Calculated properties

| Compound | Symmetry | Case | Method | Remark | Result | experimental value |
|---|---|---|---|---|---|---|
| MoW2Ge2Si4 | Cm, No. 8 | Sb at the Ge position (Sb_Ge) (next to 1 Mo, 5 Si and 4 W), 1 in 6 | DFT (PBE) | - | substitution energy E_sub 1.58 eV | - |
| NbWSeSTe2 | P3m1, No. 156 | - | rVV10 | doubtful: the cell and its end members may not have kept one structure | energy relative to the composition-weighted average of WNbS2Te2 and WNbSe2Te2 in their P3m1 forms 12.85 meV per atom | - |
| RuWO4 | Cmmm, No. 65 | (100) facet, 10.1 Å film | DFT (PBEsol) | - | γ_surf 1.73 J/m² | - |
| FeTaSe4 | Cm | sheet, 4 layers | DFT-LDA | doubtful | average DOS within approximately ±0.2 eV of the Fermi level 0.328 states/eV per atom | - |
| ZnCu2 | I4/mmm, No. 139 | (100) facet, 6.6 Å film | DFT (PBEsol) | - | average DOS within approximately ±0.2 eV of the Fermi level 0.354 states/eV per atom | - |
| RuZrN2 | R-3m, No. 166 | (11-20) facet, 9.9 Å film | DFT (PBEsol) | - | E_vac − EF 3.90 eV | - |
| Zn2MgO3 | Cmc2_1, No. 36 | - | HSE06 hybrid DFT | - | theoretical largest gap near EF 3.199 eV; theoretical HOMO-LUMO energy gap ΔEHL 3.199 eV | Zn2MgO3 (alloy, P63mc): band gap 3.99 eV (film, optical transmission) |
| MnP-type NiSi | Pnma | (100) surface, 7.6 Å film | DFT (PBEsol) | - | average DOS within approximately ±0.2 eV of the Fermi level 0.556 states/eV per atom | - |
| Bi2As2Se3Te3 | Pm, No. 6 | - | r²SCAN+rVV10 | doubtful: it includes the strain energy of another functional's geometry | ΔEf -0.15 eV atom⁻¹ | - |
| monoclinic AlGaO3 | C2/m, No. 12 | - | SevenNet-0 (machine-learned potential) | - | ΔEf -2.45 eV atom⁻¹ | - |
| SiC | P-6m2 | sheet, 1 layer | HSE06 hybrid DFT | - | theoretical smallest direct gap 3.416 eV | bulk SiC (cubic, F-43m): smallest direct gap 6.0 eV (300 K) |
| dhcp Al | - | (0001) facet, 11.8 Å film | DFT (PBEsol) | - | mean nearest-neighbour distance 2.824 Å; z_max − z_min of the slab's atomic positions 9.468 Å; shortest interatomic contact 2.824 Å | - |
| SnSiGe2 | P3m1, No. 156 | neutral vacancy on the Ge sublattice (V_Ge) (site 6 of 6), 36-atom cell | HSE03 | doubtful | total spin magnetic moment of the cell 0.493 Bohr magnetons; maximum local spin moment 0.136 Bohr magnetons | - |
| Cs2HF | R-3m, No. 166 | neutral Cu at an interstitial site (Cu_i), 28-atom cell, from the pure elements | PET-OMat-S (machine-learned potential) | - | energy of formation 1.24 eV | - |
| epsilon-Ti2N | P4_2/mnm, No. 136 | (001) facet, 9.1 Å film | DFT (PBE) | - | mean nearest-neighbour distance 2.019 Å; z_max − z_min of the slab's atomic positions 7.497 Å; shortest interatomic contact 1.913 Å | - |
| NaGe2N3 | Cmc21 | (110) surface, 15.1 Å film | r²SCAN+rVV10 | - | ionization energy 4.85 eV | - |
| ZrHfSSe2Te | - | ultrathin sheet | DFT (PBEsol) | - | ΔE_mix vs. isostructural 2D Hf2SSe2Te and 2D Zr2SSe2Te -0.716 meV per atom | - |
| Ni2SbAs | P-6m2, No. 187 | (11-20) facet, 9.4 Å film | DFT (PBEsol) | - | γ_surf 1.11 J/m² | - |
| SnSi4C5 | P3m1 | - | HSE06@PBE | - | theoretical largest gap near EF 1.845 eV; theoretical HOMO-LUMO energy gap ΔEHL 1.845 eV | - |
| In4AuPt | R-3m, No. 166 | (11-20) facet, 4.6 Å film | DFT (PBE) | - | average DOS within approximately ±0.2 eV of the Fermi level 0.537 states/eV per atom | - |
| NbTaY3La3O14 | P1, No. 1 | - | SevenNet-0 (machine-learned potential) | - | ΔEf -3.38 eV atom⁻¹ | - |
| Ni2AsBi | P-6m2 | (11-20) surface, 3.8 Å film | DFT (PBE) | - | E_vac − EF 4.15 eV | - |
| Ga3Al5Au4 | P-43m, No. 215 | - | PBE+D3(BJ) | - | average DOS within approximately ±0.4 eV of the Fermi level 0.290 states/eV per atom | - |
| NbHf2CN2 | P3m1, No. 156 | neutral vacancy on the C sublattice (V_C), 24-atom cell, from the pure elements | DFT (PBEsol) | - | energy of formation 1.56 eV | - |